Crystal	Symmetry	Theory	Result	measured
Heusler Ni<sub>2</sub>VSn	-	optB86b-vdW	formation energy per atom -0.13 eV per atom	-
cubic osmium ditelluride	Pa-3	revPBE+D3	formation energy per atom -0.15 eV per atom	-
Rb2CuCl4	Cmce	DFT-LDA	elastic tensor component C<sub>33</sub> 56.2 GPa; elastic tensor component C<sub>44</sub> 5.5 GPa; elastic tensor component C<sub>66</sub> 18.3 GPa	-
A15 trivanadium silicide	Pm-3n	B3LYP	elastic tensor component C<sub>33</sub> 263 GPa; elastic tensor component C<sub>44</sub> 39.9 GPa; elastic tensor component C<sub>66</sub> 39.9 GPa	C44 77.1 GPa (A15, single crystal, 77 K)
monoclinic BaTe<sub>4</sub>O<sub>9</sub>	C2/c	r²SCAN+rVV10, corrected for spin-orbit coupling	calculated band gap E<sub>g</sub> 3.39 eV	-
DyVO4	I41/amd	vdW-DF-cx	cell parameter a 7.121 angstrom; c 6.257 angstrom	a = 7.09, c = 6.27 Å (ZrSiO4 type)
C15 NbCo2	Fd-3m	PET-OMat (a learned potential that was trained on PBE), at its own relaxed structure and not DFT's	mean atomic volume 12.7 Å³ per atom	volume 12.95 Å³/atom (diffraction)
zinc-blende beryllium selenide	-	PBE+D3	formation energy per atom -0.77 eV per atom	-